When HfNZr (Cmmm) (-0.8% biaxial strain in the (100) plane) is calculated with GGA-PBEsol, the cell volume per atom is 15.2 Å³/atom.

When MgSe2Zn (R-3m) is calculated with GGA-PBEsol, the cell volume per atom is 19.7 Å³/atom.

We ran PET-OMat-S (machine-learned potential) on BaO6PbSn2 (P4/mmm) and found that its cell volume per atom is 14.4 Å³/atom.

We ran GGA-PBE on Ag (Fm-3m) (at 7.5 GPa) and found that its cell volume per atom is 16.6 Å³/atom. As measured, Ag (Fm-3m) at ambient pressure has a volume of 16.87 Å³/atom (diffraction).

We ran GGA-PBEsol on Br2CsK (P-3m1) (+1.5% biaxial strain in the (0001) plane) and found that its cell volume per atom is 41.4 Å³/atom.

We ran LDA on MoN3TiV (Imm2) and found that its cell volume per atom is 9.1 Å³/atom.

When AlCN4Ti4 (R3m) is calculated with PET-OMat-S (machine-learned potential), the cell volume per atom is 9.6 Å³/atom.

When MgO3Zn2 (Cm) (+0.8% biaxial strain in the (001) plane) is calculated with PET-OMat-S (machine-learned potential), the cell volume per atom is 12.4 Å³/atom.

When MgTe (Fm-3m) (+0.5% biaxial strain in the (001) plane) is calculated with PET-OMAD-S+D3(BJ) (machine-learned potential), the cell volume per atom is 24.7 Å³/atom. In experiments on unstrained MgTe (P63mc), the volume is 33.00 Å³/atom (diffraction).

We ran PBE+U on MnO5Se (C2/c) and found that its cell volume per atom is 13.3 Å³/atom.

We ran PET-OMat-S (machine-learned potential) on Ag3Cu3Sn2 (P4mm) (at 5 GPa) and found that its cell volume per atom is 16.3 Å³/atom.

When AlB2N4Sc (Pm) is calculated with PET-OMat-S (machine-learned potential), the cell volume per atom is 9.8 Å³/atom.

We ran r²SCAN+D3(BJ) on zinc-blende AlP (F-43m) (-4.5% uniaxial strain along [110]) and found that its cell volume per atom is 19.9 Å³/atom.

We ran MACE-MPA-0 (machine-learned potential) on AsFe (P6_3/mmc) (remark: not the ground state) and found that its cell volume per atom is 14.3 Å³/atom. Measurements on AsFe (Pnma) find a volume of 13.82 Å³/atom (diffraction).

When cubic perovskite BaO3Sn is calculated with r²SCAN, the cell volume per atom is 14.1 Å³/atom. Measurements on it find a volume of 13.87 Å³/atom (diffraction).

When Mo2S5Se3V2 (P3m1) is calculated with PBE+D3(BJ), the cell volume per atom is 17.8 Å³/atom.

We ran GGA-PBE on NbO4V (Cmmm) (+0.5% biaxial strain in the (001) plane) and found that its cell volume per atom is 11.2 Å³/atom.

We ran LDA on CdS2Zn (Cm) and found that its cell volume per atom is 21.4 Å³/atom.

When rock-salt BaSe (Fm-3m) is calculated with PBE+D4, the cell volume per atom is 36.0 Å³/atom. In experiments on it, the volume is 35.94 Å³/atom (diffraction).

When Au2CuSn3 (P-3m1) is calculated with PET-OMat-S (machine-learned potential), the cell volume per atom is 22.4 Å³/atom.

When Sb2Se3 (Pnma) (-1.5% biaxial strain in the (100) plane) is calculated with PBE+D3(BJ), the cell volume per atom is 26.0 Å³/atom. In experiments on unstrained Sb2Se3 (Pnma), the volume is 27.09 Å³/atom (diffraction).

We ran GGA-PBE on B6Co21MnMo (F-43m) and found that its cell volume per atom is 9.8 Å³/atom.

We ran GGA-PBEsol on α-BW (I4_1/amd) (-3% uniaxial strain along [001]) and found that its cell volume per atom is 10.1 Å³/atom. Measurements on unstrained BW (I41/amd) find a volume of 10.27 Å³/atom (diffraction).

We ran rVV10 on h-BN (-1.2% biaxial strain in the (0001) plane) and found that its cell volume per atom is 8.9 Å³/atom. Measurements on unstrained BN (P63/mmc) find a volume of 9.04 Å³/atom (diffraction).

We ran GGA-PBE on O4SiSn (Cmmm) and found that its cell volume per atom is 10.2 Å³/atom.

We ran WC on Ga3In3Lu2 (Pmm2) and found that its cell volume per atom is 20.7 Å³/atom.

When Al2InGaO6 (P-3m1) is calculated with vdW-DF-C09, the cell volume per atom is 10.4 Å³/atom.

When CdMg3O4 (Pm-3m) (-0.5% biaxial strain in the (111) plane) is calculated with GGA-PBE, the cell volume per atom is 10.8 Å³/atom.

We ran GGA-PBEsol on AlV (P-6m2) and found that its cell volume per atom is 14.1 Å³/atom.

We ran TPSS on AlIn3N4 (Cm) and found that its cell volume per atom is 14.5 Å³/atom.

When AlIn2O6Sc (R3) is calculated with SevenNet-0 (machine-learned potential), the cell volume per atom is 11.6 Å³/atom.

We ran GGA-PBEsol on Bi4Sr3 (Fdd2) and found that its cell volume per atom is 35.4 Å³/atom.